DFT results

crystal; space group; case; theory; remark; computed minimum vertical gap between the valence and conduction bands [eV]; measured
BiO(IO3); Pca2_1; -; DFT (PBE); -; 2.66; -
NaInSe2; R-3m; on the r2SCAN structure; mTASK; -; 2.84; -
m-LaVO4; -; structure from r2SCAN relaxation; HSE06 with spin-orbit coupling; -; 5.25; -
Ba2CuTeO6; C2/m; structure from r2SCAN relaxation; LC-ωPBE; -; 8.74; -
NaInTe2; I4/mcm; -; HSE06, corrected for spin-orbit coupling; -; 1.57; -
scheelite SrWO4; I41/a; -; HSE06 hybrid DFT; -; 6.17; -
rock-salt KBr; Fm-3m; on the r2SCAN+rVV10 structure; mTASK; -; 9.15; band gap = 7.5 eV (rock-salt, approximate)
NaB15; Imma; -; HSEsol; -; 0.44; -
monoclinic La2Ti2O7; -; -; PBE0; -; 5.34; optical gap = 4.05 eV (from a Tauc plot, at an unstated temperature, by diffuse reflectance, on a powder)
half-Heusler HoNiSb; -; -; B3LYP; 4f levels left out; 1.82; -
CaF2; Fm-3m; -; B3LYP; -; 9.76; smallest direct gap = 12.1 eV (far-UV reflectance)
La3LuSe6; Pnnm; lattice parameters and atomic positions from r2SCAN+rVV10; CAM-B3LYP; -; 3.66; band gap = 1.26 eV (powder, diffuse reflectance)